{"compound": "TiCo", "space_group": "Pm-3m", "method": "LAK", "volume [A^3/atom]": 14}
{"compound": "Si3C2Ge", "space_group": "P3m1", "method": "GGA-PBE", "electronic density of states near the Fermi level (within about 0.4 eV) [states/eV per atom]": 0.172}
{"compound": "NiMn", "space_group": "Amm2", "system": "+1% uniaxial strain along [010]", "method": "GGA-PBEsol", "highest spin magnetic moment among all atomic sites [μB]": 1.994, "strain energy Es [meV/atom]": 0.658, "uniaxial normal stress (compression negative) [GPa]": 1.933}
{"compound": "NbLi3S4", "space_group": "P-43m", "method": "PET-OMat-S (machine-learned potential)", "B0 [GPa]": 11}
{"compound": "Sn4CdCo", "space_group": "I4/mcm", "method": "GGA-PBE", "a-axis lattice constant [angstrom]": 6.800, "lattice constant c [angstrom]": 11.95}
{"compound": "austenite (Fe)", "method": "r²SCAN", "electronic density of states near the Fermi level (within about 0.2 eV) [states/eV per atom]": 0.812, "Fermi-surface average of vF [10⁵ m/s]": 4.362, "spin polarization around the Fermi energy [%]": -68.29, "highest spin magnetic moment among all atomic sites [μB]": 2.874, "lab value": "ordered moment 0.7 μB (γ, for Fe, neutron diffraction)"}
{"compound": "Ni2PdSi3", "space_group": "P4mm", "method": "TPSS", "electronic density of states near the Fermi level (within about 0.4 eV) [states/eV per atom]": 0.278}
{"compound": "Zn5Hg3Se8", "space_group": "P3m1", "method": "PET-OMat-S (machine-learned potential)", "wavenumber of the lowest-lying optical phonon at the Brillouin zone centre (negative if imaginary) [cm-1]": 17.21}
{"compound": "Zn3P2O8", "space_group": "C2/c", "method": "GGA-PBE", "volume [A^3/atom]": 14, "lab value": "volume 12.80 Å³/atom (diffraction)"}
{"compound": "SnTiCa2O6", "space_group": "P4/mmm", "method": "B3LYP", "calculated minimum direct energy gap [eV]": 4.293}
{"compound": "SnSb2O4", "space_group": "R-3m", "system": "at 1 GPa", "method": "r²SCAN+D3(BJ)", "DOS at the Fermi level [states/eV per atom]": 0.167}
{"compound": "Ga3Sb2As", "space_group": "P3m1", "system": "-1.5% biaxial strain in the (0001) plane", "method": "GGA-PBEsol", "volume [A^3/atom]": 26}
{"compound": "InScSi2O7", "space_group": "C2", "system": "at 6 GPa", "method": "SevenNet-0 (machine-learned potential)", "volume [A^3/atom]": 12}
{"compound": "Bi2TeSe", "space_group": "P3m1", "system": "+2.25% biaxial strain in the (0001) plane", "method": "PBE+D3(BJ)", "a-axis lattice constant [angstrom]": 4.416, "lattice constant c [angstrom]": 22.54, "mass density [g/cm^3]": 8.175, "mean nearest-neighbour distance [angstrom]": 3.035, "minimum first-shell coordination distance d_min of Bi [angstrom]": 2.926, "longest Bi–neighbour distance in the first coordination sphere [angstrom]": 3.402}
{"compound": "SnGaScMgN4", "space_group": "Pm", "system": "+3.6% biaxial strain in the (100) plane, other dimensions held", "method": "GGA-PBEsol", "remark": "doubtful", "static εr": 13}
{"compound": "Ga2In3P5", "space_group": "R3m", "system": "-1.5% uniaxial strain along [11-20]", "method": "GGA-PBE", "calculated band gap [eV]": 0.7}